Within r²SCAN, a Cl atom occupying an O lattice site in Ba2RuInO6 [#225] (1 in every 18 substituted) (remark: not the ground state) is found to have a calculated maximum gap around the Fermi energy of 0.339 eV and a calculated gap between the highest occupied and lowest unoccupied levels of 0.082 eV. Within r²SCAN, Hf substituting for Ta in Ta2RhAl3 [P63/mmc] (1 in 12) is found to have a N(E) within ~0.4 eV of E_F of 0.579 states/eV per atom. Within PBEsol, the (001) surface plane of IrPt8 [#139] (5.8 Å thick film) is found to have an E_vac − E_F of 5.8 eV. The (11-20) surface plane of ordered AlP0.2Sb0.8 [#160] (8.5 Å thick film) was studied in PBEsol, where its E_surf equals 0.6 J m-2. Ag4SiSe4 [Cm] was studied in r²SCAN, where its hole eff. mass (directional harmonic avg.) equals 1.495 mₑ. The (010) surface plane of Fe4ZnGa [#12] (4.0 Å thick film) was studied in optB88-vdW, where its calculated E_gap equals 0.0 eV. Within HSEsol, orthorhombic ZnSiN2 is found to have a calculated maximum gap around the Fermi energy of 4.830 eV and a calculated gap between the highest occupied and lowest unoccupied levels of 4.830 eV. A Ge atom occupying a Te lattice site in PtTe2 [#164] (1 in every 18 substituted) was studied in AM05 (remark: doubtful: it includes the strain energy of another functional's geometry), where its ΔE_sub equals 0.2 eV. Within PET-MAD-S 1.6 (machine-learned potential), Sc3AsSe [#11] is found to have a G_Hill of 37.49 GPa, an E_Hill of 95.91 GPa, a Poisson's ratio (Voigt–Reuss–Hill average) of 0.279, a longitudinal wave velocity of the polycrystalline aggregate of 5.273 km/s, a S-wave velocity of the polycrystalline material of 2.918 km/s and a θ_D from the mean sound velocity of 346.6 K. Within r²SCAN, Hf3Ti4N7 [#160] is found to have a cell parameter a of 3.098 Å and a unit-cell parameter c of 52.72 Å. Within PET-OMat-S (machine-learned potential), the (10-10) surface of Y3PdZn3Ge2 [P-62m] (17.8 Å film) is found to have an E_surf of 1.2 J m-2. YGaF6 [#225] was studied in SevenNet-l3i5 (machine-learned potential), where its G_Hill equals 37.76 GPa, its E_Hill equals 99.48 GPa, its C11 equals 223.6 GPa, its C12 equals 24.19 GPa, its C44 equals 17.01 GPa and its Poisson's ratio (Voigt–Reuss–Hill average) equals 0.317. Within N12-SX, the (001) surface of Sr4CaO5 [I4/m] (10.1 Å film) is found to have an E_vac − E_CBM of 1.0 eV. Within PET-OMAD-S (machine-learned potential), huanzalaite (MgWO4) is found to have a volume of 11 Å3/atom. When MgWO4 (P2/c) is measured, the volume is 11.00 Å³/atom (diffraction). A two-dimensional (2D) nanosheet of Ta2BSe2 [#166] (2 layers thick) was studied in LDA (VWN), where its N(E) within ~0.2 eV of E_F equals 0.360 states/eV per atom. Within PBEsol, WTaMoRu5 [#8] is found to have a longitudinal wave velocity of the polycrystalline aggregate of 5.797 km/s, a S-wave velocity of the polycrystalline material of 2.974 km/s and a θ_D from the mean sound velocity of 407.6 K. SrTaIr2Al [#119] was studied in mTASK, where its N(E) within ~0.2 eV of E_F equals 0.592 states/eV per atom. Within PBEsol0, Ba3Au2Zn2As4 [#164] is found to have a calculated maximum gap around the Fermi energy of 0.674 eV and a calculated gap between the highest occupied and lowest unoccupied levels of 0.674 eV. Within HSE06, Mo5Al [C2/m] is found to have a N(E) within ~0.4 eV of E_F of 0.441 states/eV per atom, a G_Hill of 120.1 GPa, an E_Hill of 309.6 GPa, a Poisson's ratio (Voigt–Reuss–Hill average) of 0.289, a longitudinal wave velocity of the polycrystalline aggregate of 6.643 km/s and a S-wave velocity of the polycrystalline material of 3.617 km/s. A neutral O vacancy (4-fold site) in BaPbHf2O6 [Amm2] (40-atom cell) was studied in r²SCAN (remark: doubtful: a label or description may not fit the structure that was computed), where its average outward displacement of the defect's nearest neighbors equals 0.125 Å. TiV2Si6 [#21] was studied in HSE06, where its N(E) within ~0.4 eV of E_F equals 0.255 states/eV per atom. A S atom occupying an O lattice site (site 4 of 4) in Ba3Sr4O7 [#71] (1 in every 14 substituted) was studied in HSE12s, where its calculated maximum gap around the Fermi energy equals 3.782 eV and its calculated gap between the highest occupied and lowest unoccupied levels equals 3.782 eV. The (110) surface plane of Zr3Te [#123] (7.8 Å thick film) was studied in PBEsol, where its N(E) within ~0.2 eV of E_F equals 1.258 states/eV per atom. Within OFR2, the (101) surface plane of LaTiSb2 [#129] (11.9 Å thick film) (remark: doubtful: it includes the strain energy of another functional's geometry) is found to have an E_surf of 1.0 J m-2.